First-principles data

Rb2Bi2(SeO3)3F2 (Cm, #8)
functional: r²SCAN
highest polar LO phonon frequency: 830 cm⁻¹

BaLaAuS3 (Cmcm, #63), conduction electrons
functional: r²SCAN+SOC
300 K Seebeck coefficient when doped to 1e+18 carriers per cubic centimeter: -531 μV/K
300 K Seebeck coefficient when doped to 1e+19 carriers per cubic centimeter: -335 μV/K
300 K Seebeck coefficient when doped to 1e+20 carriers per cubic centimeter: -157 μV/K
300 K Seebeck coefficient when doped to 1e+21 carriers per cubic centimeter: -45 μV/K

Sr3B2S6 (C2/c, #15), hole carriers
functional: HSE06+SOC
900 K Seebeck coefficient when doped to 1e+18 carriers per cubic centimeter: 729 μV/K
900 K Seebeck coefficient when doped to 1e+19 carriers per cubic centimeter: 530 μV/K
900 K Seebeck coefficient when doped to 1e+20 carriers per cubic centimeter: 332 μV/K
900 K Seebeck coefficient when doped to 1e+21 carriers per cubic centimeter: 136 μV/K

Ag3CrF6 (R-3c, #167)
functional: r²SCAN+U and HSE06
frequency of the strongest IR mode: 498 cm⁻¹
integrated IR intensity (strongest peak): 677 km/mol
sum of IR intensities: 2326 km/mol
highest polar LO phonon frequency: 582 cm⁻¹

CaGaTaO5 (C2/c, #15), conduction electrons
functional: r²SCAN+SOC
maximum S²σ/τ at 300 K for abs(S) ≥ 100 μV/K: 4.4 ×10¹⁰ W/(m K² s)

Gd2Co2Al (Immm)
functional: GGA-PBEsol
electron-phonon mass enhancement parameter λ of minority-spin carriers: 0.50
spin-resolved λ_tr for the minority channel: 0.47

Ca3SbP (Pnma), at 300 K
functional: r²SCAN+rVV10
Λ_median of heat-carrying phonons: 3.7 nm
median group velocity of heat-carrying phonons: 2.0 km/s
thermal-conductivity-weighted median phonon lifetime: 2.1 ps

ordered Hf0.875Zr0.125O2 (P-1, #2), calculated at 300 K
functional: r²SCAN
frequency ω at which the normalized cumulative κ_L of 100 nm grains reaches 50%: 81 cm⁻¹
frequency ω at which the normalized cumulative κ_L of 100 nm grains reaches 90%: 363 cm⁻¹

LaTeF (P-6m2, #187)
functional: r²SCAN
maximum longitudinal piezoelectric stress coefficient: 0.28 C/m2
effective d_33 along the optimum direction: 4.0 pC/N
largest shear piezoelectric strain coefficient: 8.0 pC/N
hydrostatic d coefficient magnitude: 0.0 pC/N
maximum g_33 over all directions: 27.6 mV m/N
largest electromechanical coupling k_t²: 0.4 %

tetraindium tritelluride (Pnnm, #58)
functional: HSE06+SOC
thermoelectric power of the undoped crystal at 300 K with density-of-states scattering: -362 μV/K
thermoelectric power of the undoped crystal at 600 K with density-of-states scattering: -184 μV/K
thermoelectric power of the undoped crystal at 900 K with density-of-states scattering: -111 μV/K

Ag2SnSiTe4 (Fmm2, #42)
functional: r²SCAN+SOC
remark: The undoped crystal's own electrons and holes change the coefficient by 10 μV/K or more up to 10¹⁸ per cm³ at 600 K and up to 10¹⁹ at 900 K, and the second set's often at heavier doping and lower temperature too. Those values, of which some even have their sign reversed, hang on the gap, and on giving electrons and holes the same relaxation time. r2SCAN usually makes a gap too narrow. HSE06 gives these bands a gap of 0.70 eV
thermopower S (undoped, a direction, 300 K): -198 μV/K
thermopower S (undoped, a direction, 600 K): -134 μV/K
thermopower S (undoped, a direction, 900 K): -106 μV/K
undoped thermopower at 300 K with ∇T along b: -73 μV/K
undoped thermopower at 600 K with ∇T along b: 85 μV/K
undoped thermopower at 900 K with ∇T along b: 15 μV/K

KYSiS4 (P21, #4)
functional: r²SCAN
average volume per atom: 24.8 Å³/atom

SrCa(CO3)2 (Pmc21, #26)
functional: r²SCAN
average volume per atom: 12.3 Å³/atom
measured: volume = 12.24 Å³/atom (diffraction)

ordered Cd0.75Zn0.25S (P-43m, #215)
functional: r²SCAN
average vibrational frequency of the cadmium atoms: 100 cm⁻¹
average vibrational frequency of the zinc atoms: 141 cm⁻¹
average vibrational frequency of the sulfur atoms: 254 cm⁻¹

BaYSe2F (P4/mmm, #123)
functional: r²SCAN and r²SCAN+rVV10
high-frequency dielectric constant ε_∞: 5.06
ε_0 − ε_∞: 21.0
optical index n: 2.25
Δn: 0.317
sub-bandgap reflectance: 0.148
optical polarizability: 18.4 Å³ per formula unit

Ca2CrSbO6 (P21/m), at 300 K
functional: r²SCAN+U
frequency ω at which the normalized cumulative κ_L reaches 50%: 84 cm⁻¹
frequency ω at which the normalized cumulative κ_L reaches 90%: 229 cm⁻¹